We ran HISS+SOC on NbCoCuIn (F-43m) and found that its computed minimum direct energy gap is 1.094 eV.
When Ba2NbN3(0 0 1) surface (C2/c) (6.6 Å thick) is calculated with r2SCAN+D3(BJ), the computed minimum direct energy gap is 2.172 eV.
We ran HSE06+D3 on a sheet of NbS2F2 (P-1) (1 layer) and found that its computed minimum direct energy gap is 2.961 eV.
We ran HSE06 on AgGaSTe(0 1 0) surface (Cc) (4.2 Å thick) and found that its computed minimum direct energy gap is 3.067 eV.
When RbAu3Si(11-20) surface (R3m) (6.8 Å thick) is calculated with HSE06, the computed minimum direct energy gap is 0.920 eV.
We ran HSE06 on the (1 1 0) facet of HfS (hafnium monosulfide) (I41md) (8.3 Å thick) and found that its computed minimum direct energy gap is 0.265 eV.
When Y2NiZnO6(11-20) surface (R-3) (10.9 Å thick) is calculated with HISS, the computed minimum direct energy gap is 2.686 eV.
When MgCd4S3Se2(11-20) surface (R3m) (6.3 Å thick) is calculated with HISS, the computed minimum direct energy gap is 3.103 eV.
When a slab cut parallel to the (100) plane of TlCu3Se2 (thickness t ≈ 14 Å) is calculated with HSE06, the computed minimum direct energy gap is 0.873 eV.
We ran HSE06 on an isolated sheet of Ge2O3 (R-3) (2L) and found that its computed minimum direct energy gap is 4.670 eV.
When Ag2GeSTe2(0 1 0) surface (Cmc21) (10.9 Å thick) is calculated with HSE06, the computed minimum direct energy gap is 1.196 eV.
In the lab, bulk ScNbO4 (monoclinic wolframite-type, P2/c) shows a band gap of 4.8 eV (powder, UV-vis diffuse reflectance). We ran PBEsol on wolframite-type scandium orthoniobate(1 1 0) surface (P2/c) (3.7 Å thick) and found that its computed minimum direct energy gap is 3.349 eV.
We ran HSE06 on the (1 0 1) facet of MgIn2Se4 (magnesium indium selenide) (I-42m) (20.7 Å thick) and found that its computed minimum direct energy gap is 1.802 eV.
When TiGeO4 (C2/m) is calculated with HISS, the computed minimum direct energy gap is 5.722 eV.
When Hf4ZrSe10 (C2/m) is calculated with HISS, the computed minimum direct energy gap is 1.853 eV.
When KInSe (Cmcm) is calculated with HSE06, the computed minimum direct energy gap is 0.573 eV and the orientationally averaged effective hole mass (harmonic average) is 0.121 m₀.
We ran N12-SX on MgCu2SiS2Se2(1 1 0) surface (Fmm2) (11.0 Å thick) and found that its computed minimum direct energy gap is 2.266 eV.
When CsKPdH2(1 1 0) surface (I4mm) (9.0 Å thick) is calculated with HSE06, the computed minimum direct energy gap is 2.105 eV.
When bulk In2S3 (β, I41/amd) is measured, the smallest direct gap is 2.03 eV (300 K, optical). When corundum-type diindium trisulfide(10-10) surface (5.7 Å thick) is calculated with HSE06, the computed minimum direct energy gap is 2.968 eV.
As measured, NaSbS2 (alloy, Fm-3m) has a smallest direct gap of 2.0 eV (film, optical absorption). We ran PBEsol+D3 on monoclinic sodium metathioantimonite(0 0 1) surface (C2/c) (8.5 Å thick) and found that its computed minimum direct energy gap is 0.734 eV.
We ran HISS on a sheet of WSeTe (Pmmn) (2 layers) and found that its computed minimum direct energy gap is 1.563 eV.
When In2ZrF6 (C2/m) is calculated with HSE12s, the computed minimum direct energy gap is 4.204 eV.
When SrGeN2(0 0 1) surface (P21/c) (5.2 Å thick) is calculated with HSE12s+SOC, the computed minimum direct energy gap is 2.389 eV.
We ran vdW-DF-cx on the (1 1 0) facet of NaAlF4 (sodium aluminum tetrafluoride) (Cmcm) (10.6 Å thick) and found that its computed minimum direct energy gap is 6.311 eV.
When bulk LuVO4 (I41/amd) is measured, the band gap is 3.8 eV (single crystal). We ran r2SCAN+D3(BJ)-ATM on the (101) surface of scheelite-type LuVO4 (I41/a) (9.0 Å film) and found that its computed minimum direct energy gap is 3.457 eV.
We ran MS1 on an isolated sheet of HfTiSnS6 (R3) (1 monolayer) and found that its computed minimum direct energy gap is 1.403 eV.
When the (0001) facet of Li3As (trilithium arsenide) (P63/mmc) (7.8 Å thick) is calculated with r2SCAN, the computed minimum direct energy gap is 1.671 eV.
We ran HSE06 on KBiSeTe(11-20) surface (R3m) (4.4 Å thick) and found that its computed minimum direct energy gap is 2.634 eV.
We ran HISS+SOC on LiInF3 (P-1) and found that its computed minimum direct energy gap is 5.508 eV and its orientationally averaged effective hole mass (harmonic average) is 1.514 m₀.
When the (100) surface of ZnGeO3 (Pnma) (5.1 Å film) is calculated with r2SCAN, the computed minimum direct energy gap is 2.090 eV.
In experiments on Ba2In2O5 (Ima2), the optical gap is 2.94 eV (at an unstated temperature, by diffuse reflectance spectroscopy, on a polycrystal). When Ba2In2O5 (C2/m) is calculated with HISS, the computed minimum direct energy gap is 4.205 eV and the orientationally averaged effective hole mass (harmonic average) is 1.360 m₀.
We ran HSE06+D3 on a sheet of HfSHBr (R3m) (1 layer) and found that its computed minimum direct energy gap is 3.351 eV and its orientationally averaged effective hole mass (harmonic average) is 0.540 m₀.